Calculated properties

- UHf2ZrN4 (P-3m1, No. 164): r2SCAN volume per atom 12.5 Å^3/atom
- GdMg8Cu (C2/m, No. 12): r2SCAN volume per atom 22.6 Å^3/atom
- LiYS2 (Cmmm, No. 65): HSE06 volume per atom 20.5 Å^3/atom
- zinc-blende ZnS (F-43m): HSE06 volume per atom 20.0 Å^3/atom; vs lab value: volume 19.09 Å³/atom (diffraction)
- TiNiAs (F-43m): r2SCAN volume per atom 14.9 Å^3/atom
- Pr2Zn6Ge3 (P-62m, No. 189): r2SCAN volume per atom 18.8 Å^3/atom; vs lab value: volume 18.90 Å³/atom (diffraction)
- Li2MoO4 (C2, No. 5): r2SCAN volume per atom 13.5 Å^3/atom; vs lab value: Li2MoO4 (R-3): volume 13.49 Å³/atom (150 K, diffraction)
- K2OsTaO6 (Imma, No. 74): r2SCAN+rVV10 volume per atom 14.3 Å^3/atom